Computed values

Crystal, Symmetry, System, observed, Theory, Remark, Result
ordered Sn₀.₂₅Ge₀.₅Si₀.₂₅O₂, "P2/m, no. 10", -, -, rigid-ion Morse (force field), -, GH 133.9 GPa; isotropic Young's modulus in the Voigt–Reuss–Hill (VRH) scheme 344.9 GPa; νH 0.288; polycrystalline P-wave velocity 8.676 km/s; polycrystalline transverse sound velocity 4.735 km/s; Debye temperature (elastic) 736.4 K
CdSnMgO3, Pmm2, -, -, DFT (PBEsol), -, hole eff. mass (directional harmonic avg.) 1.388 m_0
ordered PtS₀.₇₅Se₀.₇₅Te₀.₅, "Pm, no. 6", uniaxial strain ∥ [010]: -1.6%, -, DFT (PBEsol), -, cell volume per atom 20.6 Å³/atom
HSnPO₃, -, "nanosheet, uniaxially strained in-plane by +2.25%, normal to a shortest lattice vector", -, HSE06@PBE, -, electron affinity 1.62 eV
strontium lead tin oxide (SrPbSn₂O₆), "I-42m, no. 121", -, -, SevenNet-l3i5 (machine-learned potential), -, cell volume per atom 13.9 Å³/atom
ordered MgSi₀.₅Ge₀.₅O₃, "R3, no. 146", +1.5% biaxial strain parallel to (0001), -, rigid-ion Morse (force field), -, cell volume per atom 9.8 Å³/atom
ordered Ge₀.₅Sn₀.₅O₂, "P2₁, no. 4", -, -, DFT (PBE), -, mean Sn-site bond distance (CN = 4) 1.981 angstrom
molybdenum rhenium selenide (MoReSe₄), "P-6m2, no. 187", -, -, rev-vdW-DF2, -, net magnetization 0.06 μB per atom
hafnium tungsten niobium oxide (HfWNb₂O₈), "Cmm2, no. 35", -, -, DFT (PBEsol), -, cell volume per atom 11.8 Å³/atom
ordered CdS₀.₂₅Se₀.₂₅Te₀.₅, "Pm, no. 6", at p = 1.5 GPa, -, DFT (PBE), doubtful, hole eff. mass (directional harmonic avg.) 0.451 m_0
ε-bismuth oxide, "Pccn, no. 56", +0.5% biaxial strain parallel to (100), "unstrained Bi2O3 (Pccn): volume = 17.62 Å³/atom (293 K, diffraction)", PBE+D3, -, cell volume per atom 18.7 Å³/atom
tungsten molybdenum rhenium selenide (W₂MoReSe₈), "Pm, no. 6", -, -, PBE+D3(BJ), -, density 8.759 g/cm3; nearest-neighbor distance averaged over all atoms 2.531 angstrom; cell parameter a 5.913 angstrom; b lattice parameter 3.250 angstrom; c lattice constant 12.71 angstrom; conventional unit cell angle β 95.75 deg
aleksite (PbBi₂S₂Te₂), -, -, -, HSE06 hybrid DFT, -, computed minimum direct energy gap 0.744 eV
W2S3Te, Pmn21, -, -, PBE+D3(BJ), -, cell volume per atom 19.2 Å³/atom
Ti2CSi, Pmmn, -, -, DFT (PBE), -, E_f -0.58 eV/atom
Mg2AgZn, Fm-3m, -, -, r2SCAN meta-GGA, without LO-TO splitting, ω_max(Γ) 243 cm^-1